When tetragonal IrTi in #123 is calculated with AM05, the formation energy per atom is -0.8 eV atom⁻¹.
When tetragonal MgNi2FeN in #123 is calculated with LDA (remark: doubtful: it includes the strain energy of another functional's geometry), the formation energy per atom is -0.3 eV atom⁻¹.
We ran WC on L12 Pt3Ga in Pm-3m and found that its average volume per atom is 15 Å3/atom. As measured, Pt3Ga (P4/mbm) has a volume of 14.76 Å³/atom (diffraction).
When trigonal BiCdCsBr6 in #149 is calculated with HSE06, the calculated lowest direct bandgap is 4.474 eV.
When trigonal Co9TiTa2 in #164 (+3% biaxial strain in the (0001) plane, other dimensions held) is calculated with mBEEF, the mean density of states in a window of roughly ±0.4 eV centred on EF is 0.793 states/eV per atom.
When tetragonal Pt2Rb3KH4 in #115 is calculated with LDA, the average volume per atom is 23 Å3/atom.
When tetragonal MnV2 in #139 (-1% biaxial strain in the (110) plane) is calculated with HSE06, the softest optical mode frequency at q = 0 (negative if unstable) is 247.1 cm⁻¹.
When monoclinic AlAuLa in #12 is calculated with HSE06, the mean density of states in a window of roughly ±0.2 eV centred on EF is 0.480 states/eV per atom.
We ran EAM (force field) on hexagonal Al2Ag3Au3 in #189 and found that its bulk elastic modulus is 98 GPa.
We ran HSE06 on tetragonal AgRh2Sc in #123 and found that its elastic Debye temperature θD is 346.5 K.
When monoclinic Sc5BN6 in #10 is calculated with HSE06, the calculated lowest direct bandgap is 1.165 eV and the orientationally averaged effective hole mass (harmonic average) is 0.382 m_0.
When AlB2-type VB2 in P6/mmm (+4.5% shear strain between [0001] and [1-100]) is calculated with PET-MAD-S 1.6 (machine-learned potential), the E_strained − E_unstrained is 10.41 meV per atom and the σ_shear is 9.777 GPa.
When triclinic NbZnLaCaO6 in #1 is calculated with r2SCAN (remark: without LO-TO splitting), the highest Γ-point phonon frequency is 768 cm⁻¹.
When cubic Cs2GeCl6 in #225 is calculated with HSE06, the calculated band-gap energy is 3.6 eV.
When hexagonal Zn3PtY3Si2 in #189 is calculated with HSE06, the mean density of states in a window of roughly ±0.2 eV centred on EF is 0.317 states/eV per atom.
When rhombohedral V2CO in #160 is calculated with HSE06 (remark: doubtful: it includes the strain energy of another functional's geometry), the formation energy per atom is -1.2 eV atom⁻¹.